DFT results

Ta5Mo2 (space group R-3m) by PBEsol → mean atomic volume 16.9 A^3/atom
α-VIr (space group Cmmm, #65), -1.2% [010] uniaxial strain by PET-OMat-S (machine-learned potential) → mean atomic volume 13.8 A^3/atom; vs lab value: unstrained VIr (Cmmm): volume 13.67 Å³/atom (diffraction)
triclinic YPSe4 (space group P-1, #2), at a pressure of 0.5 GPa by LDA → mean atomic volume 24.6 A^3/atom
tetragonal cobalt distannide (space group I4/mcm, #140), -3% [110] uniaxial strain by r²SCAN → mean atomic volume 17.8 A^3/atom; vs lab value: unstrained CoSn2 (I4/mcm): volume 18.42 Å³/atom (diffraction)
NiAs-type scandium monotelluride, +2% biaxial strain parallel to (11-20) by OFR2 → mean atomic volume 25.4 A^3/atom
tetragonal NaZn2AlS4 (space group I-42m, #121) by r²SCAN → mean atomic volume 21.1 A^3/atom
monoclinic Si3C (space group C2/m, #12), +1.5% biaxial strain parallel to (001) by PET-OMat-S (machine-learned potential) → mean atomic volume 15.4 A^3/atom
FrCsAt2 (space group P4/mmm), +1.6% biaxial strain in the (001) plane by PBEsol → mean atomic volume 51.3 A^3/atom
tetragonal ZrNbCu2Si4 (space group P4mm, #99) by PBEsol → mean atomic volume 14.4 A^3/atom
orthorhombic Hg4S3Se (space group Pmm2, #25) by HSE06 → mean atomic volume 26.8 A^3/atom
cubic PtAlSn (space group F-43m, #216) by HSE06 → mean atomic volume 19.5 A^3/atom
rhombohedral La3Se2SF3 (space group R32, #155) by r²SCAN → mean atomic volume 20.9 A^3/atom
orthorhombic CsRb3Fe2O4 (space group Amm2, #38) by SevenNet-l3i5 (machine-learned potential) → mean atomic volume 25.4 A^3/atom
rhombohedral Mg3Zn2S3Se2 (space group R3m, #160), at a pressure of 3 GPa by AM05 → mean atomic volume 21.7 A^3/atom
monoclinic SrIn2I4 (space group C2/m, #12), at a pressure of 2 GPa by AM05 → mean atomic volume 37.7 A^3/atom
cubic RbK2P (space group Fm-3m, #225) by PET-MAD-S 1.6 (machine-learned potential) → mean atomic volume 31.9 A^3/atom
cubic carbon diselenide (space group Pa-3, #205) by r²SCAN+D3(BJ) → mean atomic volume 30.0 A^3/atom
tetragonal NaZn2GaO4 (space group I-42m, #121) by r²SCANh+SOC → mean atomic volume 12.1 A^3/atom
orthorhombic Sn6SSe3Te2 (space group Pmm2, #25) by PBEsol → mean atomic volume 27.4 A^3/atom
monoclinic Zr2NiPb (space group P2_1/m, #11) by N12 → mean atomic volume 20.2 A^3/atom
rhombohedral NiCoO2 (space group R-3m, #166) by optB88-vdW → mean atomic volume 9.7 A^3/atom
zinc telluride, +2.4% [001] uniaxial strain by PET-OMat-S (machine-learned potential) → mean atomic volume 29.7 A^3/atom; vs lab value: unstrained ZnTe (F-43m): volume 28.22 Å³/atom (diffraction)
alpha-tetrafluoromethane (space group C2/c, #15), at a pressure of 4 GPa by BEEF-vdW (remark: doubtful: the pseudopotential, basis or grid may have caused an error) → mean atomic volume 11.0 A^3/atom; vs lab value: CF4 (C2/c) at ambient pressure: volume 13.28 Å³/atom (diffraction)
orthorhombic Mo3Al5 (space group Cmmm, #65) by PBEsol → mean atomic volume 14.9 A^3/atom
rhombohedral HInO2 (space group R3m, #160) by HSE06 → mean atomic volume 11.1 A^3/atom; vs lab value: HInO2 (Pmn21): volume 9.80 Å³/atom (diffraction)
monoclinic KTlCu2Br2Cl2 (space group C2, #5) by LDA → mean atomic volume 25.2 A^3/atom
BaGaAlSe4 (space group P4/nbm), -0.75% biaxial strain in the (001) plane by r²SCAN+D3(BJ)-ATM+SOC → mean atomic volume 28.4 A^3/atom
cubic titanium monocarbide by r²SCAN → mean atomic volume 10.2 A^3/atom; vs lab value: volume 10.13 Å³/atom (diffraction)
hexagonal WRh3 (space group P6_3/mmc, #194) by LDA → mean atomic volume 13.7 A^3/atom; vs lab value: volume 14.00 Å³/atom (diffraction)
monoclinic CsKLi4LaAcAs4 (space group Cm, #8) by r²SCAN → mean atomic volume 27.0 A^3/atom
Ni2AgZn (space group P4/mmm), at 6 GPa by r²SCAN → mean atomic volume 12.2 A^3/atom
orthorhombic strontium chloride (space group Pnma, #62) by LDA → mean atomic volume 27.4 A^3/atom; vs lab value: SrCl2 (Fm-3m): volume 28.30 Å³/atom (diffraction)